Relaxed structures from a DFT study of Re on Sb's site in Sb2Se3 (Pnma)

They can include metastable forms and reference structures, such as a clean host or a free molecule. Learned potentials proposed many of the starting structures, and made any amorphous part.

A periodic cell (ReSb23Se36, charge +4), relaxed in r2SCAN+rVV10 with forces of up to 0.22 eV/Å left:
60
Lattice="0 0 -11.609 0 -11.9659 0 -12.0115 0 0" pbc="T T T"
Sb -4.297 -8.844 -11.284
Sb -4.273 -1.082 -11.329
Se -10.556 -5.022 -10.987
Sb -4.157 -4.945 -11.008
Se -10.87 -9.238 -10.832
Se -11.13 -0.864 -10.814
Se -6.562 -9.002 -10.059
Se -6.521 -0.908 -10.072
Se -6.587 -4.959 -10.047
Re -0.235 -11.01 -9.676
Sb -11.772 -7.026 -9.586
Se -2.573 -10.969 -9.417
Sb -11.784 -3.11 -9.401
Se -3.449 -6.98 -9.325
Se -3.424 -2.934 -9.339
Se -9.736 -11.03 -8.43
Se -9.501 -6.984 -8.159
Se -9.485 -3.051 -8.152
Sb -5.656 -6.96 -7.79
Sb -5.652 -2.904 -7.81
Se -0.568 -9.205 -7.693
Se -0.597 -0.823 -7.673
Sb -6.092 -10.909 -7.266
Se -0.683 -5.026 -7.307
Sb -10.209 -9.084 -6.568
Sb -10.233 -0.975 -6.532
Se -4.482 -0.841 -6.498
Se -4.506 -9.006 -6.434
Se -4.509 -4.93 -6.437
Sb -10.292 -5.083 -6.227
Sb -1.758 -10.936 -5.28
Sb -1.805 -3.066 -5.265
Se -7.587 -6.981 -5.163
Sb -1.796 -6.952 -5.249
Se -7.587 -3.001 -5.168
Se -7.668 -10.982 -5.038
Se -11.339 -7.095 -4.494
Se -11.357 -10.989 -4.354
Se -11.384 -2.939 -4.424
Sb -6.351 -4.987 -3.967
Sb -6.421 -8.905 -3.68
Sb -6.445 -1.075 -3.681
Se -2.469 -9.016 -3.469
Se -2.474 -5.004 -3.54
Se -2.508 -0.921 -3.506
Se -8.408 -4.958 -2.153
Sb -0.176 -0.975 -2.206
Se -8.571 -8.945 -2.131
Se -8.584 -0.996 -2.134
Sb -0.181 -8.906 -1.96
Sb -0.166 -4.936 -1.823
Se -5.425 -10.947 -1.459
Se -5.329 -7.005 -1.425
Se -5.348 -2.953 -1.427
Se -1.516 -6.935 -0.686
Se -1.463 -2.947 -0.742
Se -1.348 -10.939 -0.609
Sb -7.756 -10.952 -0.269
Sb -7.743 -6.962 -0.343
Sb -7.756 -3 -0.331

A periodic cell (ReSb23Se36, charge +4, atomic moments summing to 1.5 μB), relaxed in r2SCAN+rVV10 with forces of up to 0.17 eV/Å left:
60
Lattice="0 0 -11.609 0 -11.9659 0 -12.0115 0 0" pbc="T T T"
Sb -4.201 -8.9 -11.261
Sb -4.228 -1.075 -11.294
Se -10.536 -5.021 -10.96
Sb -4.148 -4.96 -11.016
Se -11.164 -0.87 -10.812
Se -10.806 -9.314 -10.737
Se -6.491 -9.008 -10.059
Se -6.494 -0.912 -10.063
Se -6.565 -4.971 -10.032
Re -0.285 -11.053 -9.636
Sb -11.822 -7.043 -9.603
Sb -11.873 -3.135 -9.481
Se -2.698 -11.004 -9.417
Se -3.409 -6.986 -9.316
Se -3.418 -2.942 -9.329
Se -9.832 -10.979 -8.456
Se -9.534 -6.982 -8.169
Se -9.565 -3.018 -8.18
Sb -5.619 -6.966 -7.787
Sb -5.645 -2.916 -7.793
Se -0.666 -9.172 -7.645
Se -0.676 -0.801 -7.649
Se -0.704 -5.031 -7.293
Sb -6.038 -10.914 -7.246
Sb -10.291 -9.046 -6.545
Sb -10.313 -0.996 -6.53
Se -4.482 -8.998 -6.379
Se -4.493 -4.923 -6.421
Se -4.491 -0.872 -6.419
Sb -10.287 -5.072 -6.284
Sb -1.796 -10.939 -5.332
Sb -1.794 -6.912 -5.27
Sb -1.808 -3.078 -5.269
Se -7.586 -6.98 -5.17
Se -7.606 -3.002 -5.183
Se -7.677 -10.985 -5.063
Se -11.328 -7.076 -4.501
Se -11.354 -2.877 -4.464
Se -11.377 -10.983 -4.382
Sb -6.371 -4.984 -3.943
Sb -6.418 -8.899 -3.684
Sb -6.443 -1.072 -3.715
Se -2.469 -8.996 -3.481
Se -2.42 -4.984 -3.509
Se -2.52 -0.95 -3.515
Sb -0.207 -0.946 -2.224
Se -8.558 -8.952 -2.127
Sb -0.196 -8.931 -2.079
Se -8.428 -4.959 -2.143
Se -8.569 -0.992 -2.131
Sb -0.098 -4.938 -1.784
Se -5.374 -10.955 -1.479
Se -5.304 -6.994 -1.462
Se -5.32 -2.958 -1.433
Se -1.449 -6.946 -0.702
Se -1.435 -2.946 -0.722
Se -1.33 -10.874 -0.574
Sb -7.701 -10.956 -0.283
Sb -7.682 -6.97 -0.35
Sb -7.719 -2.992 -0.343

A periodic cell (ReSb23Se36, charge +2), relaxed in r2SCAN+rVV10 with forces of up to 0.23 eV/Å left:
60
Lattice="0 0 -11.609 0 -11.9659 0 -12.0115 0 0" pbc="T T T"
Sb -4.295 -8.934 -11.165
Sb -4.288 -4.949 -11.184
Sb -4.272 -0.947 -11.16
Se -10.398 -1.187 -11.127
Se -10.575 -5.176 -10.876
Se -10.453 -9.059 -10.818
Se -6.669 -8.965 -10.113
Se -6.662 -5.003 -10.138
Se -6.65 -0.995 -10.122
Re -11.26 -11.346 -10.038
Sb -11.853 -7.063 -9.49
Sb -11.717 -3.155 -9.474
Se -3.511 -10.93 -9.365
Se -3.473 -6.977 -9.354
Se -3.475 -2.988 -9.39
Se -9.589 -10.795 -8.278
Se -0.461 -0.436 -8.266
Se -9.471 -2.953 -8.144
Se -9.609 -6.958 -8.003
Sb -5.667 -10.946 -7.802
Sb -5.621 -6.95 -7.764
Sb -5.626 -2.97 -7.764
Se -0.69 -4.857 -7.314
Se -0.751 -8.933 -7.14
Sb -10.301 -0.744 -6.547
Se -4.505 -8.95 -6.376
Se -4.463 -4.944 -6.383
Se -4.447 -0.962 -6.445
Sb -10.275 -4.96 -6.301
Sb -10.369 -8.864 -6.101
Se -7.65 -11.042 -5.256
Sb -1.767 -7.101 -5.259
Sb -1.856 -10.887 -5.166
Se -7.61 -6.995 -5.218
Se -7.603 -3.018 -5.226
Sb -1.901 -3.052 -5.049
Se -11.391 -11.042 -4.372
Se -11.313 -6.893 -4.374
Se -11.471 -2.851 -4.159
Sb -6.476 -9.007 -3.863
Sb -6.43 -1.012 -3.906
Sb -6.438 -4.994 -3.844
Se -2.413 -9.028 -3.385
Se -2.499 -4.993 -3.389
Se -2.612 -0.898 -3.31
Se -8.637 -8.991 -2.263
Se -8.556 -1.019 -2.263
Se -8.603 -4.985 -2.247
Sb -0.28 -1.082 -2.142
Sb -0.231 -4.977 -1.796
Se -5.366 -10.959 -1.556
Sb -0.047 -8.948 -1.582
Se -5.405 -7.009 -1.56
Se -5.353 -3.01 -1.525
Se -1.533 -7.006 -0.58
Se -1.439 -2.961 -0.603
Sb -7.72 -10.974 -0.496
Sb -7.759 -6.988 -0.46
Sb -7.713 -3.027 -0.469
Se -1.101 -10.915 -0.034

A periodic cell (ReSb23Se36, charge +2, atomic moments summing to 1.7 μB), relaxed in r2SCAN+rVV10 with forces of up to 0.15 eV/Å left:
60
Lattice="0 0 -11.609 0 -11.9659 0 -12.0115 0 0" pbc="T T T"
Sb -4.31 -8.949 -11.165
Sb -4.286 -4.945 -11.165
Sb -4.299 -0.946 -11.147
Se -10.532 -5.001 -10.961
Se -10.626 -9.222 -10.768
Se -10.978 -0.721 -10.78
Se -6.68 -8.946 -10.101
Se -6.652 -4.965 -10.08
Se -6.669 -0.987 -10.089
Sb -11.725 -7.051 -9.599
Se -3.456 -10.936 -9.384
Se -3.461 -6.965 -9.374
Sb -11.781 -2.981 -9.442
Se -3.447 -2.954 -9.37
Re -11.213 -10.974 -9.139
Se -9.479 -6.982 -8.124
Se -9.48 -2.99 -8.121
Se -9.195 -11.059 -8.004
Sb -5.599 -10.914 -7.779
Sb -5.618 -6.94 -7.809
Sb -5.617 -2.938 -7.805
Se -0.439 -9.266 -7.682
Se -0.351 -0.758 -7.561
Se -0.599 -5.008 -7.366
Se -4.465 -8.927 -6.397
Se -4.5 -4.937 -6.41
Se -4.468 -0.934 -6.411
Sb -10.208 -5.014 -6.309
Sb -10.212 -8.855 -6.232
Sb -10.13 -1.145 -6.128
Sb -1.728 -10.994 -5.41
Sb -1.791 -6.94 -5.36
Sb -1.783 -3.119 -5.394
Se -7.604 -7.044 -5.194
Se -7.585 -2.987 -5.202
Se -7.556 -10.983 -5.13
Se -11.311 -7.04 -4.501
Se -11.353 -10.98 -4.361
Se -11.353 -2.991 -4.442
Sb -6.416 -8.992 -3.773
Sb -6.464 -5.014 -3.794
Sb -6.436 -1.013 -3.778
Se -2.519 -1.045 -3.664
Se -2.466 -8.946 -3.62
Se -2.392 -5.027 -3.612
Se -8.605 -8.961 -2.214
Se -8.615 -4.968 -2.229
Se -8.621 -0.999 -2.21
Sb -0.387 -0.959 -2.108
Sb -0.364 -9.039 -1.974
Sb -0.108 -4.985 -1.698
Se -5.442 -10.958 -1.481
Se -5.426 -6.935 -1.505
Se -5.426 -3.004 -1.498
Se -1.687 -10.983 -0.825
Se -1.522 -3 -0.711
Se -1.519 -6.965 -0.647
Sb -7.821 -10.956 -0.432
Sb -7.79 -6.974 -0.412
Sb -7.788 -2.993 -0.412

A periodic cell (ReSb23Se36, atomic moments summing to 1.8 μB), relaxed in r2SCAN+rVV10:
60
Lattice="0 0 -11.609 0 -11.9659 0 -12.0115 0 0" pbc="T T T"
Se -1.246 -10.902 -11.596
Sb -4.319 -8.969 -11.155
Sb -4.316 -4.961 -11.187
Sb -4.315 -0.962 -11.157
Se -10.435 -5.026 -11.091
Se -10.484 -9.017 -10.877
Se -10.547 -0.972 -10.935
Se -6.705 -8.955 -10.122
Se -6.685 -4.979 -10.139
Se -6.698 -0.997 -10.123
Re -11.548 -10.963 -9.674
Sb -11.738 -2.988 -9.627
Sb -11.705 -7 -9.508
Se -3.497 -6.97 -9.381
Se -3.49 -2.974 -9.386
Se -3.588 -10.947 -9.335
Se -9.436 -10.977 -8.267
Se -9.498 -6.88 -8.074
Se -9.539 -3.113 -8.141
Se -0.518 -0.738 -7.959
Se -0.441 -9.263 -7.896
Sb -5.744 -10.932 -7.762
Sb -5.658 -6.949 -7.779
Sb -5.656 -2.941 -7.774
Se -0.741 -4.982 -7.149
Sb -10.275 -0.957 -6.55
Sb -10.215 -9.075 -6.431
Se -4.515 -8.945 -6.414
Se -4.474 -4.938 -6.438
Se -4.5 -0.937 -6.421
Sb -10.321 -5.009 -6.162
Se -7.631 -11.001 -5.18
Se -7.582 -6.995 -5.202
Sb -1.768 -6.99 -5.194
Sb -1.756 -3.064 -5.181
Se -7.576 -3.013 -5.226
Sb -1.827 -10.955 -5.078
Se -11.326 -10.991 -4.515
Se -11.325 -7.127 -4.422
Se -11.349 -2.883 -4.34
Sb -6.367 -4.998 -3.861
Sb -6.439 -8.999 -3.836
Sb -6.426 -1.021 -3.844
Se -2.446 -5.03 -3.505
Se -2.46 -9.065 -3.32
Se -2.487 -0.869 -3.313
Se -8.614 -8.97 -2.264
Se -8.555 -4.977 -2.305
Se -8.606 -1.003 -2.267
Sb -0.029 -5.013 -1.761
Sb -0.161 -1 -1.816
Sb -0.17 -9.011 -1.625
Se -5.438 -10.962 -1.508
Se -5.399 -6.975 -1.543
Se -5.405 -2.977 -1.528
Se -1.475 -3.023 -0.727
Se -1.489 -6.941 -0.633
Sb -7.812 -10.974 -0.452
Sb -7.787 -6.96 -0.479
Sb -7.805 -3.002 -0.466

A periodic cell (ReSb23Se36, charge -2), relaxed in r2SCAN+rVV10 with forces of up to 0.12 eV/Å left:
60
Lattice="0 0 -11.609 0 -11.9659 0 -12.0115 0 0" pbc="T T T"
Se -1.212 -10.976 -11.46
Sb -4.307 -8.936 -11.168
Se -10.381 -5.074 -11.198
Sb -4.302 -4.929 -11.203
Sb -4.292 -0.911 -11.161
Se -10.532 -1.016 -10.99
Se -10.517 -9.036 -10.914
Se -6.706 -8.938 -10.105
Se -6.676 -4.96 -10.145
Se -6.687 -0.969 -10.125
Re -11.448 -11.024 -9.729
Sb -11.743 -3.073 -9.653
Sb -11.71 -6.946 -9.589
Se -3.495 -6.953 -9.383
Se -3.494 -2.941 -9.386
Se -3.601 -10.921 -9.322
Se -9.412 -11.055 -8.248
Se -9.508 -6.899 -8.097
Se -9.553 -3.182 -8.145
Se -0.452 -0.758 -8.095
Se -0.39 -9.295 -7.984
Sb -5.783 -10.909 -7.8
Sb -5.674 -6.936 -7.799
Sb -5.675 -2.916 -7.787
Se -0.791 -4.987 -7.073
Sb -10.204 -9.122 -6.5
Se -4.483 -4.913 -6.453
Sb -10.247 -1.031 -6.522
Se -4.531 -8.931 -6.435
Se -4.529 -0.922 -6.43
Sb -10.341 -5.048 -6.141
Se -7.624 -10.985 -5.154
Se -7.569 -6.97 -5.197
Sb -1.77 -7.039 -5.201
Sb -1.75 -3.097 -5.179
Se -7.573 -3.003 -5.205
Sb -1.804 -11.014 -5.072
Se -11.303 -11.04 -4.54
Se -11.339 -7.157 -4.415
Se -11.352 -2.933 -4.324
Sb -6.321 -4.991 -3.865
Sb -6.403 -1.008 -3.852
Sb -6.424 -8.981 -3.835
Se -2.482 -5.081 -3.503
Se -2.459 -9.121 -3.33
Se -2.505 -0.851 -3.269
Se -8.605 -8.945 -2.263
Se -8.512 -4.966 -2.308
Se -8.59 -0.985 -2.27
Sb -0.071 -5.068 -1.836
Sb -0.166 -0.962 -1.727
Sb -0.147 -9.05 -1.613
Se -5.443 -10.937 -1.5
Se -5.368 -6.961 -1.519
Se -5.39 -2.958 -1.513
Se -1.448 -3.052 -0.726
Se -1.487 -6.988 -0.626
Sb -7.807 -6.938 -0.463
Sb -7.82 -2.978 -0.473
Sb -7.837 -10.957 -0.441

A periodic cell (ReSb23Se36, charge -1, atomic moments summing to 1 μB), relaxed in r2SCAN+rVV10 with forces of up to 0.12 eV/Å left:
60
Lattice="0 0 -11.609 0 -11.9659 0 -12.0115 0 0" pbc="T T T"
Se -1.229 -10.938 -11.48
Sb -4.318 -8.965 -11.15
Sb -4.32 -4.955 -11.186
Se -10.438 -5.042 -11.116
Sb -4.306 -0.943 -11.145
Se -10.515 -0.993 -10.959
Se -10.515 -9.019 -10.891
Se -6.713 -8.95 -10.111
Se -6.69 -4.973 -10.131
Se -6.697 -0.99 -10.117
Re -11.506 -10.991 -9.705
Sb -11.731 -2.969 -9.608
Sb -11.718 -6.989 -9.526
Se -3.505 -6.969 -9.373
Se -3.498 -2.964 -9.376
Se -3.609 -10.938 -9.315
Se -9.424 -11.034 -8.25
Se -9.508 -6.882 -8.091
Se -9.534 -3.126 -8.142
Se -0.471 -0.729 -7.996
Se -0.413 -9.29 -7.924
Sb -5.782 -10.93 -7.772
Sb -5.673 -6.942 -7.779
Sb -5.673 -2.931 -7.775
Se -0.756 -4.961 -7.157
Sb -10.2 -9.111 -6.461
Sb -10.231 -0.989 -6.499
Se -4.54 -8.946 -6.421
Se -4.487 -4.93 -6.439
Se -4.519 -0.932 -6.419
Sb -10.338 -5.029 -6.16
Se -7.63 -10.995 -5.157
Se -7.588 -6.99 -5.192
Sb -1.779 -7.028 -5.203
Sb -1.746 -3.088 -5.195
Se -7.582 -3.016 -5.205
Sb -1.81 -10.973 -5.078
Se -11.31 -11.005 -4.513
Se -11.327 -7.146 -4.481
Se -11.362 -2.905 -4.325
Sb -6.357 -5 -3.853
Sb -6.436 -8.99 -3.828
Sb -6.418 -1.022 -3.842
Se -2.462 -5.065 -3.521
Se -2.467 -9.073 -3.339
Se -2.486 -0.852 -3.3
Se -8.616 -8.961 -2.256
Se -8.547 -4.975 -2.3
Se -8.599 -0.996 -2.263
Sb -0.056 -5.033 -1.766
Sb -0.171 -0.977 -1.775
Sb -0.157 -8.999 -1.591
Se -5.441 -10.955 -1.497
Se -5.397 -6.974 -1.515
Se -5.404 -2.973 -1.513
Se -1.478 -3.029 -0.731
Se -1.514 -6.944 -0.619
Sb -7.808 -6.954 -0.462
Sb -7.816 -2.991 -0.462
Sb -7.82 -10.964 -0.442

A periodic cell (ReSb23Se36, charge -1, atomic moments summing to 2.3 μB), relaxed in r2SCAN+rVV10 with forces of up to 0.14 eV/Å left:
60
Lattice="0 0 -11.609 0 -11.9659 0 -12.0115 0 0" pbc="T T T"
Se -1.304 -10.866 -11.499
Sb -4.296 -8.978 -11.162
Sb -4.266 -4.952 -11.18
Sb -4.318 -0.944 -11.185
Se -10.446 -5.01 -11.095
Se -10.459 -9.094 -10.88
Se -10.571 -0.949 -10.937
Se -6.701 -8.958 -10.124
Se -6.679 -4.969 -10.128
Se -6.696 -0.986 -10.128
Re -11.582 -10.979 -9.619
Sb -11.746 -3.012 -9.647
Sb -11.73 -6.995 -9.539
Se -3.491 -6.967 -9.378
Se -3.481 -2.963 -9.391
Se -3.608 -10.943 -9.326
Se -9.441 -10.992 -8.252
Se -9.538 -3.114 -8.166
Se -9.5 -6.895 -8.105
Se -0.442 -9.248 -7.872
Se -0.535 -0.762 -7.902
Sb -5.765 -10.924 -7.764
Sb -5.674 -6.939 -7.805
Sb -5.659 -2.934 -7.797
Se -0.734 -4.998 -7.218
Se -4.49 -4.933 -6.451
Sb -10.295 -0.962 -6.514
Sb -10.207 -9.076 -6.434
Se -4.529 -8.941 -6.426
Se -4.514 -0.929 -6.423
Sb -10.324 -5.008 -6.216
Se -7.626 -10.993 -5.164
Se -7.574 -6.992 -5.198
Sb -1.767 -7.027 -5.185
Sb -1.758 -3.086 -5.214
Se -7.584 -3.012 -5.223
Sb -1.817 -10.959 -5.082
Se -11.308 -10.99 -4.522
Se -11.325 -7.123 -4.436
Se -11.362 -2.892 -4.358
Sb -6.366 -4.995 -3.864
Sb -6.415 -8.997 -3.83
Sb -6.424 -1.022 -3.841
Se -2.459 -5.038 -3.533
Se -2.435 -9.066 -3.314
Se -2.451 -0.861 -3.313
Se -8.6 -8.962 -2.261
Se -8.547 -4.972 -2.293
Se -8.606 -0.996 -2.263
Sb -0.085 -5.013 -1.753
Sb -0.111 -0.934 -1.847
Sb -0.117 -9.111 -1.583
Se -5.419 -10.954 -1.515
Se -5.384 -6.966 -1.538
Se -5.404 -2.971 -1.514
Se -1.485 -3.007 -0.73
Se -1.495 -6.937 -0.599
Sb -7.837 -10.958 -0.459
Sb -7.767 -6.95 -0.459
Sb -7.804 -3 -0.448

A periodic cell (ReSb23Se36, charge +1, atomic moments summing to 0.8 μB), relaxed in r2SCAN+rVV10 with forces of up to 0.15 eV/Å left:
60
Lattice="0 0 -11.609 0 -11.9659 0 -12.0115 0 0" pbc="T T T"
Se -1.106 -10.845 -11.603
Sb -4.295 -8.947 -11.162
Sb -4.284 -4.953 -11.175
Sb -4.276 -0.952 -11.146
Se -10.488 -5.182 -10.988
Se -10.429 -1.208 -11.035
Se -10.398 -9.002 -10.883
Se -6.671 -8.96 -10.111
Se -6.659 -5.008 -10.134
Se -6.66 -1.004 -10.114
Re -11.274 -11.273 -10.025
Sb -11.767 -7.045 -9.605
Sb -11.756 -3.133 -9.609
Se -3.469 -6.979 -9.354
Se -3.484 -2.988 -9.372
Se -3.527 -10.937 -9.348
Se -9.596 -10.754 -8.251
Se -0.446 -0.544 -8.28
Se -9.519 -3.04 -8.146
Se -9.614 -6.917 -7.978
Sb -5.695 -10.944 -7.799
Sb -5.628 -6.955 -7.779
Sb -5.65 -2.961 -7.76
Se -0.76 -8.929 -7.143
Se -0.763 -4.864 -7.112
Sb -10.292 -0.789 -6.607
Se -4.507 -8.957 -6.39
Se -4.47 -4.941 -6.39
Se -4.471 -0.956 -6.443
Sb -10.304 -4.946 -6.263
Sb -10.388 -8.885 -6.105
Sb -1.742 -7.054 -5.276
Se -7.644 -11.036 -5.234
Sb -1.852 -10.883 -5.162
Se -7.585 -7.005 -5.208
Se -7.589 -3.02 -5.218
Sb -1.879 -3.09 -5.088
Se -11.382 -11.062 -4.4
Se -11.324 -6.942 -4.3
Se -11.475 -2.841 -4.131
Sb -6.442 -9.012 -3.861
Sb -6.424 -1.017 -3.893
Sb -6.403 -5.003 -3.849
Se -2.41 -9.046 -3.367
Se -2.519 -4.987 -3.387
Se -2.615 -0.866 -3.278
Se -8.609 -8.994 -2.268
Se -8.581 -4.986 -2.267
Se -8.56 -1.023 -2.261
Sb -0.298 -1.065 -2.145
Sb -0.232 -4.975 -1.833
Sb -0.075 -8.944 -1.649
Se -5.372 -7.003 -1.561
Se -5.38 -10.966 -1.528
Se -5.356 -3.004 -1.519
Se -1.514 -6.994 -0.589
Se -1.442 -2.964 -0.588
Sb -7.744 -10.979 -0.483
Sb -7.75 -6.98 -0.479
Sb -7.724 -3.025 -0.475

A periodic cell (ReSb23Se36, charge +1, atomic moments summing to 2.5 μB), relaxed in r2SCAN+rVV10:
60
Lattice="0 0 -11.609 0 -11.9659 0 -12.0115 0 0" pbc="T T T"
Sb -4.292 -8.952 -11.151
Sb -4.288 -4.957 -11.164
Sb -4.284 -0.97 -11.146
Se -10.494 -5.111 -10.974
Se -10.462 -1.083 -10.993
Se -10.474 -8.976 -10.903
Se -6.667 -8.961 -10.101
Se -6.661 -5.01 -10.116
Se -6.666 -1.007 -10.108
Re -11.369 -11.116 -9.904
Sb -11.759 -3.074 -9.675
Sb -11.745 -6.996 -9.547
Se -3.527 -10.944 -9.352
Se -3.477 -2.994 -9.366
Se -3.463 -6.982 -9.349
Se -9.502 -10.847 -8.243
Se -0.545 -0.535 -8.179
Se -9.537 -3.029 -8.127
Se -9.586 -6.93 -7.983
Sb -5.679 -10.947 -7.768
Sb -5.617 -6.957 -7.766
Sb -5.638 -2.966 -7.744
Se -0.707 -8.951 -7.211
Se -0.733 -4.932 -7.166
Sb -10.352 -0.872 -6.65
Se -4.49 -8.958 -6.383
Se -4.462 -4.946 -6.386
Se -4.456 -0.961 -6.424
Sb -10.323 -8.937 -6.186
Sb -10.313 -4.927 -6.194
Sb -1.702 -7.037 -5.377
Se -7.621 -11.043 -5.208
Se -7.581 -7.013 -5.197
Se -7.583 -3.014 -5.21
Sb -1.823 -10.921 -5.133
Sb -1.833 -3.042 -5.104
Se -11.379 -11.027 -4.335
Se -11.326 -6.992 -4.302
Se -11.407 -2.877 -4.256
Sb -6.413 -1.024 -3.864
Sb -6.445 -9.016 -3.834
Sb -6.418 -5.01 -3.825
Se -2.456 -9.041 -3.391
Se -2.493 -4.968 -3.45
Se -2.553 -0.9 -3.286
Se -8.608 -8.996 -2.251
Se -8.589 -4.984 -2.255
Se -8.558 -1.024 -2.244
Sb -0.247 -1.015 -1.998
Sb -0.234 -4.965 -1.901
Sb -0.195 -8.953 -1.779
Se -5.387 -6.996 -1.55
Se -5.384 -10.97 -1.512
Se -5.372 -3.009 -1.496
Se -1.529 -6.961 -0.64
Se -1.46 -2.975 -0.597
Sb -7.749 -10.992 -0.465
Sb -7.755 -6.986 -0.465
Sb -7.742 -3.018 -0.437
Se -1.16 -10.964 -0.172

A periodic cell (ReSb23Se36, charge +3, atomic moments summing to 0.8 μB), relaxed in r2SCAN+rVV10 with forces of up to 0.17 eV/Å left:
60
Lattice="0 0 -11.609 0 -11.9659 0 -12.0115 0 0" pbc="T T T"
Sb -4.295 -4.932 -11.176
Sb -4.308 -0.932 -11.173
Sb -4.326 -8.94 -11.149
Se -10.539 -5.027 -10.932
Se -10.756 -9.322 -10.727
Se -10.856 -0.724 -10.742
Se -6.696 -8.919 -10.102
Se -6.663 -4.953 -10.088
Se -6.678 -0.974 -10.107
Sb -11.759 -7.065 -9.522
Sb -11.793 -2.969 -9.502
Se -3.433 -10.915 -9.408
Se -3.474 -6.952 -9.378
Se -3.46 -2.942 -9.393
Re -11.03 -11.009 -9.034
Se -9.472 -7.018 -8.132
Se -9.486 -3.035 -8.146
Se -9.01 -11.028 -8.047
Sb -5.542 -10.899 -7.769
Sb -5.627 -6.919 -7.809
Sb -5.624 -2.923 -7.824
Se -0.335 -9.308 -7.643
Se -0.336 -0.724 -7.638
Se -0.591 -5.039 -7.397
Se -4.462 -8.903 -6.39
Se -4.523 -4.912 -6.409
Se -4.459 -0.933 -6.411
Sb -10.191 -5.04 -6.347
Sb -10.154 -8.805 -6.113
Sb -10.121 -1.291 -6.121
Sb -1.708 -10.989 -5.413
Sb -1.804 -6.927 -5.393
Sb -1.811 -3.112 -5.394
Se -7.627 -7.039 -5.193
Se -7.632 -2.926 -5.23
Se -7.581 -10.975 -5.129
Se -11.321 -7.016 -4.492
Se -11.329 -3.031 -4.475
Se -11.346 -10.995 -4.345
Sb -6.443 -8.987 -3.759
Sb -6.458 -0.987 -3.775
Sb -6.533 -4.997 -3.74
Se -2.504 -1.076 -3.663
Se -2.496 -8.95 -3.649
Se -2.372 -5.011 -3.631
Se -8.643 -8.947 -2.215
Se -8.678 -4.941 -2.209
Se -8.643 -0.989 -2.211
Sb -0.376 -0.968 -2.094
Sb -0.394 -9.061 -2.043
Se -5.474 -6.899 -1.561
Sb -0.096 -5.02 -1.633
Se -5.462 -10.939 -1.497
Se -5.459 -2.995 -1.506
Se -1.677 -11.011 -0.84
Se -1.5 -3.006 -0.67
Se -1.533 -6.993 -0.649
Sb -7.843 -10.95 -0.459
Sb -7.809 -6.952 -0.411
Sb -7.808 -2.96 -0.384

A periodic cell (ReSb23Se36, charge +5, atomic moments summing to 0.7 μB), relaxed in r2SCAN+rVV10 with forces of up to 0.24 eV/Å left:
60
Lattice="0 0 -11.609 0 -11.9659 0 -12.0115 0 0" pbc="T T T"
Sb -4.335 -8.849 -11.286
Sb -4.304 -1.097 -11.345
Se -10.549 -5.008 -10.953
Sb -4.146 -4.954 -11.001
Se -10.854 -9.286 -10.755
Se -11.107 -0.838 -10.783
Se -6.589 -9.008 -10.056
Se -6.54 -0.906 -10.079
Se -6.579 -4.962 -10.045
Re -0.25 -11.022 -9.62
Sb -11.788 -7.027 -9.546
Se -2.572 -10.988 -9.415
Sb -11.799 -3.113 -9.415
Se -3.445 -6.992 -9.332
Se -3.427 -2.929 -9.348
Se -9.739 -11.001 -8.419
Se -9.497 -6.988 -8.156
Se -9.487 -3.024 -8.169
Sb -5.651 -6.961 -7.782
Sb -5.649 -2.908 -7.811
Se -0.592 -9.188 -7.653
Se -0.615 -0.812 -7.653
Sb -6.079 -10.909 -7.272
Se -0.677 -5.021 -7.34
Sb -10.219 -9.067 -6.539
Sb -10.251 -0.989 -6.524
Se -4.473 -0.841 -6.5
Se -4.498 -9.009 -6.426
Se -4.501 -4.929 -6.439
Sb -10.278 -5.069 -6.265
Sb -1.766 -10.95 -5.318
Sb -1.804 -6.923 -5.257
Se -7.59 -6.972 -5.179
Se -7.585 -3 -5.186
Sb -1.817 -3.05 -5.227
Se -7.67 -10.981 -5.05
Se -11.332 -7.067 -4.507
Se -11.36 -2.91 -4.453
Se -11.354 -10.998 -4.375
Sb -6.354 -4.984 -3.983
Sb -6.443 -8.907 -3.685
Sb -6.454 -1.071 -3.688
Se -2.464 -9.011 -3.497
Se -2.443 -5.001 -3.511
Se -2.51 -0.93 -3.506
Se -8.406 -4.964 -2.154
Sb -0.185 -0.988 -2.189
Se -8.592 -8.937 -2.135
Sb -0.186 -8.927 -2.068
Se -8.592 -1.006 -2.138
Sb -0.115 -4.948 -1.774
Se -5.436 -10.948 -1.481
Se -5.326 -7.009 -1.419
Se -5.342 -2.962 -1.432
Se -1.459 -6.968 -0.692
Se -1.452 -2.953 -0.721
Se -1.323 -10.914 -0.608
Sb -7.767 -10.96 -0.288
Sb -7.743 -6.966 -0.346
Sb -7.75 -3.007 -0.337
